DFT results

According to DFT (r2SCAN), AlGaZn4As2Se4 in Pmm2 has a volume of 22.8 Å³ per atom.
According to DFT (r2SCAN), LiCaMgSiN3 in C2/m has a volume of 11.5 Å³ per atom.
According to DFT (r2SCAN), MgMo3 in P4/nmm has a volume of 16.8 Å³ per atom.
According to DFT (r2SCAN), Al8Re9Si10 in P4/nmm has a volume of 13.4 Å³ per atom.
According to r2SCAN+rVV10, NaGeB3 in Amm2 has a volume of 12.4 Å³ per atom.
At the DFT (r2SCAN) level, TlVO3 (thallium metavanadate) in Pnma shows a volume of 18.4 Å³ per atom.
At the DFT (r2SCAN) level, Si6C6H7 in Cc shows a volume of 10.7 Å³ per atom.
According to HSEsol, BeB12H12 in C2/m has a volume of 10.1 Å³ per atom.
At the DFT (r2SCAN) level, Y2La2O5Se in P-3m1 shows a volume of 16.9 Å³ per atom.
At the DFT (r2SCAN) level, Be3EuO4 in P-62c shows a volume of 10.1 Å³ per atom.
According to DFT (r2SCAN), Hf5InLa3Se3S10 in Fmm2 has a volume of 24.3 Å³ per atom.
Experiment gives CsAg3Se2 (C2/m) a volume of 26.02 Å³/atom (diffraction). At the r2SCAN+rVV10 level, CsAg3Se2 in C2/m shows a volume of 25.6 Å³ per atom.
At the HSE06+D3 level, Zn9O9HF in Pnma shows a volume of 11.2 Å³ per atom.
According to DFT (r2SCAN), BiHf6N2 in C222_1 has a volume of 17.8 Å³ per atom.
At the DFT (r2SCAN) level, Au2Ni9O13 in Cm shows a volume of 10.5 Å³ per atom.
According to r2SCAN+U, CsVF3 in R-3m has a volume of 17.2 Å³ per atom.
At the DFT (r2SCAN) level, Be3Ac4O9 in Aem2 shows a volume of 14.0 Å³ per atom.
According to r2SCAN+rVV10, ScRbTe2 in R-3m has a volume of 33.8 Å³ per atom.
According to DFT (r2SCAN), Mg2Ni2Ir11Cu3Zn2 in Pmm2 has a volume of 13.6 Å³ per atom.
At the r2SCAN+rVV10 level, Ag2CdGeTe3Se in Cm shows a volume of 30.1 Å³ per atom.
According to DFT (r2SCAN), La10Os7Ir3Si10 in P21 has a volume of 21.6 Å³ per atom.
According to DFT (r2SCAN), BaSr9Be4Ti2N12 in P4/nmm has a volume of 16.8 Å³ per atom.
At the r2SCAN+rVV10 level, Ba5B3O9Br in P6_3 shows a volume of 18.1 Å³ per atom.
At the vdW-DF-cx level, Bi4GeS7 in P2_1/m shows a volume of 24.1 Å³ per atom.
According to DFT (r2SCAN), Al59Mo10Ti11 in C2/m has a volume of 15.3 Å³ per atom.
At the r2SCAN+rVV10 level, GeOF2 in Pnnm shows a volume of 10.7 Å³ per atom.
At the DFT (r2SCAN) level, Ru5FeMn2 in P4/mmm shows a volume of 13.4 Å³ per atom.
At the r2SCAN+U level, Cs8Mo3O16As in P-1 shows a volume of 23.1 Å³ per atom.
At the DFT (r2SCAN) level, SnPbZr2Hf4B10 in P3m1 shows a volume of 12.3 Å³ per atom.
At the DFT (r2SCAN) level, Ti4GdC2O4 in P2/m shows a volume of 11.5 Å³ per atom.
According to DFT (r2SCAN), BaNd2Ir2H12Te in C2/m has a volume of 12.6 Å³ per atom.
At the DFT (r2SCAN) level, Zn3Ni8GeSi12 in I-4m2 shows a volume of 13.3 Å³ per atom.